First-principles data

formula; space group; case; functional; remark; result; lab value
orthorhombic Ba2Cu3LaO7; -; -; PBEsol; doubtful; mean density of states in a window of roughly ±0.4 eV centred on EF 0.382 states/eV per atom; -
As; Imma; under 2 GPa pressure; PET-OMat-S (machine-learned potential); doubtful: it includes the strain energy of another functional's geometry; H − H(Cmce) -25.32 meV/atom; -
I2P2Sb2Zn; R3m; -; LDA; -; calculated band gap 0.00 eV; -
CrN3RuTi; P3m1; under 6 GPa pressure; PBEsol; -; total magnetic moment per atom 0.49 Bohr magnetons per atom; -
ordered Sn0.5Ge0.5; P-3m1; -; r2SCAN; -; formation energy from the elements 0.04 eV/atom; -
O5Ta2; C2/m; starting from the C2/m structure; PBE; doubtful: it includes the strain energy of another functional's geometry; formation energy from the elements -2.85 eV/atom; O5Ta2 (phase not stated): formation enthalpy = -2100 kJ/mol (298 K)
Al2GaN3; P3m1; -; PBEsol; -; calculated smallest direct gap 2.992 eV; Al2GaN3 (alloy, P63mc): band gap = 4.87 eV (film, optical transmittance and reflectance)
ordered Ca0.5Sr0.5TiO3; Pmm2; uniaxial strain ∥ [100]: +2.25%; MACE-MPA-0 (machine-learned potential); -; V/N 12.3 A^3/atom; -
NbO8Ti3; Pmm2; -; PW91; -; calculated band gap 0.00 eV; -
ordered MgHf0.5Zr0.5O3; P4/mmm; -; PBE; -; lowest ω_opt(Γ) (< 0 if imaginary) -252.8 1/cm; -
antifluorite Rb2S; Fm-3m; -; PBEsol; without LO-TO splitting; highest Γ-point phonon frequency 146 1/cm; -
SnTi2; P6_3/mmc; under 5 GPa pressure; PBEsol; -; "unit cell dimension a 4.634 angstrom; lattice constant c 5.490 angstrom; mass density 6.974 g/cc; average nearest-neighbor distance ⟨dNN⟩ 2.699 angstrom; minimum first-shell coordination distance d_min of Ti 2.676 angstrom; longest Ti bond length in the first coordination shell 3.007 angstrom"; SnTi2 (hP6, P63/mmc) at ambient pressure: a = 4.65 Å